[r2SCAN+U] Cu4VO4 (P21/m): maximum magnetic moment on an individual atom = 1.47 Bohr magnetons, saturation magnetisation μ_0M_s = 0.00 T, energy of the lowest non-ferromagnetic order relative to the ferromagnetic state = -77 meV per magnetic atom
[r2SCAN+rVV10] Ca1 Mo1 O3 (Imma): maximum magnetic moment on an individual atom = 0.85 Bohr magnetons, saturation magnetisation μ_0M_s = 0.00 T, abs((N_↑ − N_↓)/(N_↑ + N_↓)) at E_F = 0.00 %, energy of the lowest non-ferromagnetic order relative to the ferromagnetic state = -103.9 meV per magnetic atom
[r²SCAN] Co1 Ni2 Se6 (Pbca): maximum magnetic moment on an individual atom = 1.25 Bohr magnetons, saturation magnetisation μ_0M_s = 0.00 T, abs((N_↑ − N_↓)/(N_↑ + N_↓)) at E_F = 0.00 %, energy of the lowest non-ferromagnetic order relative to the ferromagnetic state = -71 meV per magnetic atom
[r²SCAN] F3 Li1 V1 (P6322): maximum magnetic moment on an individual atom = 2.11 Bohr magnetons, saturation magnetisation μ_0M_s = 0.00 T, energy of the lowest non-ferromagnetic order relative to the ferromagnetic state = -283 meV per magnetic atom
[r²SCAN] Mo1 Ni4 P1 (Pnma): maximum magnetic moment on an individual atom = 0.55 Bohr magnetons, saturation magnetisation μ_0M_s = 0.17 T, abs((N_↑ − N_↓)/(N_↑ + N_↓)) at E_F = 4 %, energy of the lowest non-ferromagnetic order relative to the ferromagnetic state = 4 meV per magnetic atom
[r²SCAN] La1 Mn2 N3 Ni1 (Cmcm): maximum magnetic moment on an individual atom = 3.08 Bohr magnetons, saturation magnetisation μ_0M_s = 0.00 T, abs((N_↑ − N_↓)/(N_↑ + N_↓)) at E_F = 0.00 %, energy of the lowest non-ferromagnetic order relative to the ferromagnetic state = -132 meV per magnetic atom
[r2SCAN+rVV10] Al1 Cr1 Fe1 Sc1 Te6 (Cm): maximum magnetic moment on an individual atom = 3.37 Bohr magnetons, saturation magnetisation μ_0M_s = 0.12 T, energy of the lowest non-ferromagnetic order relative to the ferromagnetic state = -138 meV per magnetic atom
[r²SCAN] C2 Cu1 Ni2 (P-3m1) (remark: the magnetic order is undecided): maximum magnetic moment on an individual atom = 0.79 Bohr magnetons, saturation magnetisation μ_0M_s = 0.00 T, abs((N_↑ − N_↓)/(N_↑ + N_↓)) at E_F = 0.00 %, energy of the lowest non-ferromagnetic order relative to the ferromagnetic state = -1 meV per magnetic atom
[r2SCAN+rVV10] Br2 Co1 (Pnnm): maximum magnetic moment on an individual atom = 2.53 Bohr magnetons, saturation magnetisation μ_0M_s = 0.00 T, energy of the lowest non-ferromagnetic order relative to the ferromagnetic state = -59 meV per magnetic atom; vs measured: Br2 Co1 (P-3m1): ordered moment 2.86 μB (for Co, 4.2 K)
[r2SCAN+rVV10] Bi1 La1 O6 Sb1 (P-31c) (remark: the magnetic order is undecided): maximum magnetic moment on an individual atom = 0.13 Bohr magnetons, saturation magnetisation μ_0M_s = 0.08 T, abs((N_↑ − N_↓)/(N_↑ + N_↓)) at E_F = 38 %
[r²SCAN] CoSnSi2 (P4/mbm) (remark: the magnetic order is undecided): maximum magnetic moment on an individual atom = 0.43 Bohr magnetons, saturation magnetisation μ_0M_s = 0.00 T, abs((N_↑ − N_↓)/(N_↑ + N_↓)) at E_F = 0.00 %, energy of the lowest non-ferromagnetic order relative to the ferromagnetic state = -3 meV per magnetic atom
[r²SCAN] Zr2Fe5SnB2 (P4/mbm): maximum magnetic moment on an individual atom = 2.24 Bohr magnetons, saturation magnetisation μ_0M_s = 0.00 T, abs((N_↑ − N_↓)/(N_↑ + N_↓)) at E_F = 0.00 %, energy of the lowest non-ferromagnetic order relative to the ferromagnetic state = -61 meV per magnetic atom
[r2SCAN+U] O3 W1 Zn1 (C2/m) (remark: the magnetic order is undecided): maximum magnetic moment on an individual atom = 0.58 Bohr magnetons, saturation magnetisation μ_0M_s = 0.00 T
[GGA-PBEsol] Fe2 H2 Hf1 Mg1 Si2 (P4mm) (remark: the magnetic order is undecided): maximum magnetic moment on an individual atom = 0.99 Bohr magnetons, saturation magnetisation μ_0M_s = 0.27 T, abs((N_↑ − N_↓)/(N_↑ + N_↓)) at E_F = 52 %, energy of the lowest non-ferromagnetic order relative to the ferromagnetic state = 0.0 meV per magnetic atom
[r²SCAN] Cd4MnFe4Al6S20 (R-3m) (remark: the magnetic order is undecided): maximum magnetic moment on an individual atom = 3.88 Bohr magnetons, saturation magnetisation μ_0M_s = 0.09 T, energy of the lowest non-ferromagnetic order relative to the ferromagnetic state = -163 meV per magnetic atom
[r²SCAN] As1 K1 Tc1 (P4/nmm): maximum magnetic moment on an individual atom = 0.65 Bohr magnetons, saturation magnetisation μ_0M_s = 0.11 T, abs((N_↑ − N_↓)/(N_↑ + N_↓)) at E_F = 30 %, energy of the lowest non-ferromagnetic order relative to the ferromagnetic state = 14 meV per magnetic atom
[GGA-PBEsol] Li2 Mo3 N6 V1 (Cm): maximum magnetic moment on an individual atom = 0.77 Bohr magnetons, saturation magnetisation μ_0M_s = 0.11 T, abs((N_↑ − N_↓)/(N_↑ + N_↓)) at E_F = 98 %, energy of the lowest non-ferromagnetic order relative to the ferromagnetic state = 15 meV per magnetic atom
[HSE] InGaV2O6 (Pna21): maximum magnetic moment on an individual atom = 1.49 Bohr magnetons, saturation magnetisation μ_0M_s = 0.00 T, energy of the lowest non-ferromagnetic order relative to the ferromagnetic state = -13 meV per magnetic atom
[r²SCAN] LaCo4Ru (Cmmm): maximum magnetic moment on an individual atom = 1.98 Bohr magnetons, saturation magnetisation μ_0M_s = 1.01 T, abs((N_↑ − N_↓)/(N_↑ + N_↓)) at E_F = 56 %, energy of the lowest non-ferromagnetic order relative to the ferromagnetic state = 44 meV per magnetic atom
[r²SCAN] La1 Mn4 Sb12 (Im-3): maximum magnetic moment on an individual atom = 3.50 Bohr magnetons, saturation magnetisation μ_0M_s = 0.00 T, abs((N_↑ − N_↓)/(N_↑ + N_↓)) at E_F = 0.00 %, energy of the lowest non-ferromagnetic order relative to the ferromagnetic state = -35 meV per magnetic atom
[r2SCAN+rVV10] Cu2 Ni4 Se5 (P63/mmc): maximum magnetic moment on an individual atom = 1.23 Bohr magnetons, saturation magnetisation μ_0M_s = 0.00 T
[r2SCAN+U] NiAl2O3(O2) (C2/c): maximum magnetic moment on an individual atom = 1.68 Bohr magnetons, saturation magnetisation μ_0M_s = 0.00 T, energy of the lowest non-ferromagnetic order relative to the ferromagnetic state = -10 meV per magnetic atom
[r²SCAN] Y2CoTi2N5 (R-3m) (remark: the magnetic order is undecided): maximum magnetic moment on an individual atom = 1.82 Bohr magnetons, saturation magnetisation μ_0M_s = 0.19 T, abs((N_↑ − N_↓)/(N_↑ + N_↓)) at E_F = 70 %, energy of the lowest non-ferromagnetic order relative to the ferromagnetic state = 1 meV per magnetic atom
[r2SCAN+U] O5 Ti2 Zn2 (P21/m) (remark: the magnetic order is undecided): maximum magnetic moment on an individual atom = 0.71 Bohr magnetons, saturation magnetisation μ_0M_s = 0.24 T, energy of the lowest non-ferromagnetic order relative to the ferromagnetic state = 0.0 meV per magnetic atom
[r²SCAN] NaCoMn2S4 (Pmn21): maximum magnetic moment on an individual atom = 4.04 Bohr magnetons, saturation magnetisation μ_0M_s = 0.41 T, energy of the lowest non-ferromagnetic order relative to the ferromagnetic state = -181 meV per magnetic atom
[r²SCAN] Ga1 Nb1 O6 Ru1 (P21): maximum magnetic moment on an individual atom = 0.94 Bohr magnetons, saturation magnetisation μ_0M_s = 0.00 T, abs((N_↑ − N_↓)/(N_↑ + N_↓)) at E_F = 0.00 %
[r²SCAN] Gd4 O7 Pd1 (C2/m) (remark: the magnetic order is undecided): maximum magnetic moment on an individual atom = 6.85 Bohr magnetons, saturation magnetisation μ_0M_s = 0.00 T, energy of the lowest non-ferromagnetic order relative to the ferromagnetic state = -4 meV per magnetic atom
[r²SCAN] Gd3Nb4O3 (C2/m): maximum magnetic moment on an individual atom = 6.95 Bohr magnetons, saturation magnetisation μ_0M_s = 0.00 T, abs((N_↑ − N_↓)/(N_↑ + N_↓)) at E_F = 0.00 %, energy of the lowest non-ferromagnetic order relative to the ferromagnetic state = -21 meV per magnetic atom
[r2SCAN+U] Ni1 O3 Pd2 (Ama2): maximum magnetic moment on an individual atom = 1.60 Bohr magnetons, saturation magnetisation μ_0M_s = 0.00 T, energy of the lowest non-ferromagnetic order relative to the ferromagnetic state = -11 meV per magnetic atom
[r²SCAN] η-Mn3N2: maximum magnetic moment on an individual atom = 3.39 Bohr magnetons, saturation magnetisation μ_0M_s = 0.00 T, abs((N_↑ − N_↓)/(N_↑ + N_↓)) at E_F = 0.00 %, energy of the lowest non-ferromagnetic order relative to the ferromagnetic state = -263.3 meV per magnetic atom; vs measured: ordered moment 3.4 μB (for Mn, 11 K, neutron powder diffraction)
[r²SCAN] Ga2 Ir1 O6 (P42/mnm): maximum magnetic moment on an individual atom = 0.35 Bohr magnetons, saturation magnetisation μ_0M_s = 0.00 T, energy of the lowest non-ferromagnetic order relative to the ferromagnetic state = -16 meV per magnetic atom
[r2SCAN+U] Ba1 Fe1 O6 Sr1 W1 (Cm): maximum magnetic moment on an individual atom = 3.45 Bohr magnetons, saturation magnetisation μ_0M_s = 0.00 T, energy of the lowest non-ferromagnetic order relative to the ferromagnetic state = -10 meV per magnetic atom